Calculated properties

Calculations on cotunnite HfO₂ (space group No. 62) (ε_biax = +1.5% in the (001) plane) with r2SCAN yield a volume of 10 Å³ per atom. Experimentally, unstrained HfO2 (P21/c) has a volume of 11.53 Å³/atom (diffraction). Calculations on Ru₄IrCo (space group No. 156) ([112̄0] axis strained uniaxially by -2.4%) with PET-OMat-S (machine-learned potential) yield a volume of 13 Å³ per atom. Calculations on Sn₃Bi₆SbAs₂ (space group No. 12) with r2SCAN yield a volume of 30 Å³ per atom. With rev-vdW-DF2, we obtain for TaSe₂ (space group No. 166) ([11̄00] axis strained uniaxially by +2.4%) a volume of 23 Å³ per atom. Measurements on unstrained TaSe2 (P63/mmc) find a volume of 21.58 Å³/atom (diffraction). With r2SCAN+D4, we obtain for C₂H₈ClN₅O (space group No. 2) ([001] axis strained uniaxially by -4.5%) a volume of 9 Å³ per atom. Experiment gives unstrained C2H8ClN5O (P-1) a volume of 9.67 Å³/atom (120 K, diffraction). Calculations on LiCd2GaS4 (space group I-4) with HSE06 yield a volume of 23 Å³ per atom. Calculations on CoNi₂Ga₃ (space group No. 123) with SevenNet-0 (machine-learned potential) yield a volume of 12 Å³ per atom. Calculations on Ba₂NiAl (space group No. 160) with SOGGA yield a volume of 34 Å³ per atom. Calculations on HfTi2Pt4Sb4 (space group Fmm2) with PET-OMat-S (machine-learned potential) yield a volume of 22 Å³ per atom. Calculations on Fe₅Pt₄ (space group No. 139) (FM spin arrangement) with PBEsol yield a volume of 13 Å³ per atom. With HSE06, we obtain for ordered NbMo₂.₅W₂.₅ (space group No. 13) a volume of 16 Å³ per atom. With rVV10, we obtain for Pt4Ni3 (space group R3) (no spin) a volume of 14 Å³ per atom. With r2SCAN, we obtain for La₂Mo₂C₃ (space group No. 12) a volume of 17 Å³ per atom. Calculations on rutile-type RuO₂ with MACE-MPA-0 (machine-learned potential) yield a volume of 11 Å³ per atom. As measured, it has a volume of 10.45 Å³/atom (diffraction). With PBEsol, we obtain for Cu₄In₂Sn (space group No. 166) (pressure: 6 GPa) a volume of 16 Å³ per atom. Calculations on α′-FeCo with PET-OMat-S (machine-learned potential) yield a volume of 11 Å³ per atom. Measurements on it find a volume of 11.66 Å³/atom (diffraction). With LDA, we obtain for chalcopyrite AgInSe₂ (space group No. 122) (ε_biax = +1% in the (110) plane) a volume of 27 Å³ per atom. In experiments on unstrained AgInSe2 (I-42d), the volume is 27.27 Å³/atom (diffraction). Calculations on Ba₃MoO₆ (space group No. 12) with r2SCAN yield a volume of 17 Å³ per atom. With PBEsol, we obtain for BaZrSn₂O₇ (space group No. 5) a volume of 16 Å³ per atom. With r2SCAN, we obtain for ordered Sr₀.₅Ca₀.₅P₂ (space group No. 5) a volume of 22 Å³ per atom. With HSE06+D3(BJ), we obtain for Si₂HCl₅ (space group No. 14) a volume of 26 Å³ per atom. Calculations on SrAl₂ (space group No. 191) with LDA yield a volume of 25 Å³ per atom. With r2SCAN, we obtain for HfSiO4 (space group I41/amd) (+0.75% uniaxial strain along [110]) a volume of 11 Å³ per atom. As measured, unstrained HfSiO4 (I41/amd) has a volume of 10.73 Å³/atom (diffraction). With r2SCAN, we obtain for Al₃B₅N₅As₃ (space group No. 156) a volume of 11 Å³ per atom. Calculations on CO₂ (space group No. 136) (pressure: 2 GPa) with HSE06+D3 yield a volume of 13 Å³ per atom. Measurements on CO2 (Pa-3) at ambient pressure find a volume of 14.82 Å³/atom (150 K, diffraction). With r2SCAN, we obtain for Ba2Pt2Au2BiAsSb2 (space group Pm) a volume of 25 Å³ per atom. With PBEsol, we obtain for Sn₂Pb₂SSe₃ (space group No. 156) (pressure: 3 GPa) a volume of 31 Å³ per atom. Calculations on Zr₂Pt₂Se₅Te₃ (space group No. 6) ([100] axis strained uniaxially by -1.6%) with rev-vdW-DF2 yield a volume of 24 Å³ per atom. With MACE-MPA-0 (machine-learned potential), we obtain for Hf2Zr2CN3 (space group P3m1) (-1.5% biaxial strain in the (0001) plane) a volume of 12 Å³ per atom. With WC, we obtain for TiAl₇ (space group No. 225) (ε_biax = +2% in the (001) plane) a volume of 16 Å³ per atom. Calculations on MnNi10 (space group C2/m) (+3.6% uniaxial strain along [010]) with MEAM (force field) yield a volume of 11 Å³ per atom. With PBEsol, we obtain for Ag₄Cd₂Si₂SeSTe₆ (space group No. 1) a volume of 29 Å³ per atom.